Calculated properties

[PET-OMat-S (machine-learned potential)] β-Li3O4P: volume = 9.9 Å³/atom; vs expt.: volume 9.72 Å³/atom (diffraction)
[PET-OMat-S (machine-learned potential)] rhombohedral Mn-Fe-Co compound Mn2Fe3Co3 (No. 166): formation energy = 0.02 eV/atom
[PBE+D3] Mg2CdZnO4 (P4/mmm), neutral Cd-on-Zn antisite, 32-atom cell: calculated widest gap near the Fermi level = 0.432 eV, calculated gap between filled and empty levels = 0.432 eV
[PBE+D3(BJ)] monoclinic S5SeSn3 (No. 8), 2D sheet, 1 monolayer: cleavage energy = 0.32 J/m2
[HSE06@PBE] tetragonal indium gallium telluride InGaTe5 (No. 82), (1 0 0) slab, 7.9 Å thin film: calculated band gap = 1.88 eV
[GGA-PBE] trigonal Pt-Bi compound PtBi2 (No. 157), Bi-site Sb (site 1 of 3), 1 of 18 replaced: density of states within about 0.4 eV of the Fermi level = 0.432 states/eV per atom
[PBEsol+D3(BJ)] tetragonal calcium beryllium germanide CaBe2Ge2 (No. 129), (1 0 0) slab, 8.1 Å thin film: work function = 4.03 eV
[r²SCAN] monoclinic ordered TiGe0.75Si1.25 (No. 5), Ge-site Al (site 2 of 3), 1 of 9 replaced: lattice constant a = 4.871 Å, lattice constant b = 8.375 Å, lattice constant c = 8.634 Å, mean distance from the doped site to its 10 nearest neighbours = 2.714 Å, change in volume per atom = 0.104 %
[r²SCAN] cubic bismuth oxide Bi13O20 (No. 197): lattice constant a = 10.32 Å; vs expt.: a = 10.25 Å (diffraction)
[PBE+D3(BJ)] cubic AlB3P4 (No. 215): volume = 13.8 Å³/atom
[GGA-PBEsol] cubic ordered Hf0.25Zr0.75N (No. 221): density of states within about 0.4 eV of the Fermi level = 0.321 states/eV per atom, energy of mixing from HfN and ZrN in the Fm-3m structure = 2.174 meV/atom
[r²SCAN] Co-Pd-Ni compound CoPdNi, (11-20)-oriented film, t ≈ 8 Å, outermost Pd atoms replaced with Fe: work function = 4.04 eV